Calculated properties

1. Sc4CS3 (I4/mmm): BLYP (remark: doubtful: it includes the strain energy of another functional's geometry) energy of formation -1.61 eV/atom
2. Ti$_2$MoCo$_3$Si$_3$ (Amm2): PET-OMat-S (machine-learned potential) energy of formation -0.68 eV/atom
3. Sr$_2$HfSnO$_6$ (I4/m): DFT-PBEsol energy of formation -2.94 eV/atom
4. Mn$_3$Co (Fm-3m): DFT-PBEsol (remark: doubtful) energy of formation 0.05 eV/atom
5. Pb$_2$Ti$_4$O$_9$F$_2$ (C2/m): SevenNet-0 (machine-learned potential) energy of formation -2.75 eV/atom
6. CuBSSe (I2$_1$2$_1$2$_1$): PET-OMat-S (machine-learned potential) energy of formation -0.22 eV/atom
7. HfZrMoIr (F-43m): DFT (r2SCAN) energy of formation -0.60 eV/atom
8. GeSb$_2$SeTe$_3$ (Pm), isolated sheet, 1 layer: rev-vdW-DF2 energy of formation -0.09 eV/atom
9. V2Ti2O7 (P-1): r²SCAN+rVV10 (remark: doubtful: it includes the strain energy of another functional's geometry) energy of formation -3.00 eV/atom
10. BaZrIr (P4/nmm): optB88-vdW (remark: doubtful: it includes the strain energy of another functional's geometry) energy of formation -0.55 eV/atom
11. CdAl$_4$As$_2$P$_2$S (Pm): DFT-PBEsol energy of formation -0.53 eV/atom
12. Ca$_2$AuO$_2$Br (R-3m): DFT (LDA) (remark: doubtful: it includes the strain energy of another functional's geometry) energy of formation -2.34 eV/atom
13. ordered LaAl$_{0.75}$In$_{0.25}$O (I4mm): DFT (r2SCAN) energy of formation -2.14 eV/atom
14. LaY$_5$Sb$_6$ (C2/m): DFT-PBEsol energy of formation -1.21 eV/atom
15. Hf$_3$Al$_2$ (P4$_2$/mnm): PET-MAD-S 1.6 (machine-learned potential) energy of formation -0.38 eV/atom
16. Ba4Te3Se (Im-3m): PET-OMAD-S (machine-learned potential) energy of formation -1.66 eV/atom
17. Mg3ZnGa4 (Immm): r²SCAN+SOC (remark: doubtful: it includes the strain energy of another functional's geometry) energy of formation -0.05 eV/atom
18. ordered KO$_3$I$_{0.5}$Cl$_{0.5}$ (Pm): AM05 (remark: doubtful: it includes the strain energy of another functional's geometry) energy of formation -0.84 eV/atom
19. NdY$_3$S$_6$ (P2$_1$/m): MACE-MPA-0 (machine-learned potential) energy of formation -2.10 eV/atom
20. CsO$_3$Cl (R3m): SevenNet-0 (machine-learned potential) energy of formation -0.80 eV/atom; vs measured: formation enthalpy = -411.7 kJ/mol (298.15 K, National Bureau of Standards evaluation of thermochemical measurements)
21. BaAl4O7 (P63/m): DFT-PBEsol energy of formation -3.10 eV/atom
22. MgAg$_2$GeO$_4$ (I-4): hybrid DFT (HSE06) (remark: doubtful: it includes the strain energy of another functional's geometry) energy of formation -1.38 eV/atom
23. ilmenite-type ZnSnO3 (R-3): DFT (LDA) (remark: doubtful: it includes the strain energy of another functional's geometry) energy of formation -1.85 eV/atom
24. In2Ge (Fm-3m): DFT-PBEsol energy of formation 0.11 eV/atom
25. Po$_4$S$_5$O$_3$ (P-43m): rSCAN (remark: doubtful: it includes the strain energy of another functional's geometry) energy of formation 0.03 eV/atom
26. ordered Hf$_{0.8}$Zr$_{0.2}$Se$_{1.6}$Te$_{0.4}$ (Cm): rVV10 energy of formation -1.18 eV/atom
27. ZrAgAl (I4mm): DFT (LDA) (remark: doubtful: it includes the strain energy of another functional's geometry) energy of formation -0.32 eV/atom
28. CrRuO4 (No. 65): optB86b-vdW (remark: doubtful: it includes the strain energy of another functional's geometry) energy of formation -1.62 eV/atom
29. Au$_5$Zn$_2$Al$_2$ (C2/m): DFT (r2SCAN) energy of formation -0.26 eV/atom
30. AgGaP$_2$Se$_4$S$_2$ (C2): MACE-MPA-0+D3(BJ) (machine-learned potential) energy of formation -0.29 eV/atom
31. Cs$_2$Se$_3$ (Cmc2$_1$): DFT (r2SCAN) energy of formation -1.00 eV/atom
32. MnFe2Ge (Fm-3m): DFT (LDA) (remark: doubtful: it includes the strain energy of another functional's geometry) energy of formation -0.19 eV/atom